| compound | space group | system | theory | remark | result | experiment |
|---|---|---|---|---|---|---|
| tetragonal YNb2Al4 | #139 | - | HSE12s | - | density of states within about 0.2 eV of the Fermi level 0.393 states/eV per atom | - |
| tetragonal TiTaCu | #129 | pressurized to 9 GPa | PBEsol | - | volume 14.4 Å³ per atom | - |
| orthorhombic InAl4PAs4 | #44 | - | HSE06 | - | calculated smallest direct gap 1.980 eV | - |
| beta-silicon nitride | #176 | - | r²SCAN | - | mean electronic relative permittivity 4.005; long-wavelength refractive index (mean over directions) 2.001; birefringence (extraordinary less ordinary index) 0.021 | electronic permittivity = 4, refractive index = 2.04 (β, single crystal, at 589 nm, along c, immersion) |
| LiGaTe2 | P3m1 | - | PBEsol | - | formation energy -0.42 eV per atom | - |
| Ba3SeO6 | R-3 | - | PBE0 | - | bulk modulus 106 GPa | - |
| orthorhombic TaZr2Ge6 | #21 | - | r²SCAN | - | formation energy -0.42 eV per atom | - |
| tetragonal InAsO4 (indium arsenate) | #141 | - | MS0 | - | hole mass (harmonic mean over directions) 3.226 m_e | - |
| Hf2SnS4TeSe | Cm | - | rev-vdW-DF2 | - | volume 25.2 Å³ per atom | - |
| tetragonal tungsten trioxide | #129 | - | r²SCAN | - | volume 13.9 Å³ per atom | volume = 13.83 Å³/atom (diffraction) |
| SnGe | P3m1 | - | HSE12s | without LO-TO splitting | highest zone-center phonon 248 cm⁻¹ | - |
| cubic Ba2FeTaO6 (barium iron tantalate) | #225 | - | PBEsol+DMFT | not the ground state | calculated band gap 3.48 eV | - |
| B2 TiRu | #221 | -4.5% [111] uniaxial strain, lateral dimensions fixed | LDA | - | lowest optical phonon at the zone centre (negative if imaginary) 248.6 cm⁻¹ | - |
| tetragonal AlGaSe5 | #82 | - | r2SCAN+D3(BJ)-ATM | - | volume 24.5 Å³ per atom | - |
| cubic WMnFeAl | #216 | (001)-plane biaxial strain: +2%, cell clamped out of plane | SevenNet-0 (machine-learned potential) | - | lowest optical phonon at the zone centre (negative if imaginary) 126.6 cm⁻¹ | - |
| RbMg4Sb3 | P4/mmm | - | LC-ωPBE+SOC | - | volume 30.6 Å³ per atom | - |
| monoclinic Ca4SeS5 | #8 | cell parameters taken from Ba4SeS5 | r²SCAN | doubtful: a control may not isolate what it is meant to, or may not be quite as described | mean electronic relative permittivity 5.113 | - |
| orthorhombic Ti3CN2 | #71 | - | HSE06 | - | calculated band gap 0.00 eV | - |
| Mg3BN3 | P4/mmm | +2.4% uniaxial strain along [001], other dimensions held | r²SCAN | - | mean distance to the nearest neighbour 1.772 Å; shortest distance from N to its first shell of neighbours 1.345 Å; longest distance from N to its first shell of neighbours 2.181 Å | - |
| tetragonal YScCd | #107 | - | HSE06 | - | bulk modulus 57 GPa | - |
| K2PbSnSb2 | P3m1 | - | PBEsol | - | volume 36.5 Å³ per atom | - |
| tetragonal V3W5 | #123 | cell parameters taken from Ta3W5 | r2SCAN+SOC | - | density of states within about 0.2 eV of the Fermi level 0.630 states/eV per atom | - |
| orthorhombic Fe5As | #65 | - | LDA | - | density of states within about 0.2 eV of the Fermi level 0.910 states/eV per atom; spin polarisation near the Fermi level 23.86 %; largest spin moment on one atom 2.208 μB | - |
| MgS2 | Pa-3 | +2% biaxial strain in the (001) plane | evGW@r2SCAN | - | calculated smallest direct gap 4.849 eV | - |
| Zn2STe | P3m1 | -1.5% uniaxial strain along [0001] | LDA | - | energy relative to the unstrained cell 1.699 meV/atom; uniaxial stress, positive in tension -1.553 GPa | - |
| defect stannite ZnIn2Se4 | I-42m | - | HSE06 | - | calculated band gap 1.80 eV | ZnIn2Se4 (I-42m): band gap = 1.82 eV (film, 293 K, optical absorption) |
| triclinic BeZnTeSe | #1 | - | r2SCAN+D3(BJ)-ATM+SOC | - | formation energy -0.61 eV per atom | - |
| InAlAsSb | P2221 | - | PBEsol | - | lattice constant a 6.106 Å; lattice constant b 6.106 Å; lattice constant c 6.099 Å; density 4.944 g/cm³; mean distance to the nearest neighbour 2.581 Å | - |
| tetragonal YScHf | #107 | - | PBEsol | without LO-TO splitting | highest zone-center phonon 185 cm⁻¹ | - |
| tetragonal Na2TeBr4I2 | #87 | - | r2SCAN-L | - | calculated smallest direct gap 1.683 eV | - |
| tetragonal La3AlO | #123 | - | MACE-MPA-0 (machine-learned potential) | - | formation energy -1.30 eV per atom | - |
| HfRuIrAl | F-43m | +2% uniaxial strain along [111] | HSEsol | - | calculated smallest direct gap 0.559 eV; energy relative to the unstrained cell 6.366 meV/atom; uniaxial stress, positive in tension 6.922 GPa | - |